DFT results

HSE06 hybrid DFT gives orthorhombic BaSrMgSb2 [Cmc21, no. 36] an average volume per atom of 35.9 A^3/atom.
When AlN (F-43m) is measured, the highest zone-centre phonon is 646 cm⁻¹ (film, infrared spectroscopic ellipsometry). r2SCAN meta-GGA gives cubic AlN (aluminium nitride) [Fm-3m, no. 225] (remark: without LO-TO splitting) an ω_max(Γ) of 467 cm^-1.
HSE06 hybrid DFT gives orthorhombic BaSr3Bi2O [Immm, no. 71] a ΔHf of -1.55 eV per atom.
DFT (PBEsol) gives monoclinic Na3BiSb2Te6 [C2/m, no. 12] (remark: doubtful: it relaxed to a cell whose proportions differ from the given one's by over 8%) a total (electronic + ionic) dielectric constant of 45.7.